crystal  functional  volume [Å^3/atom]  expt.
L21 InCu2Gd  PBEsol  18  volume 18.32 Å³/atom (diffraction)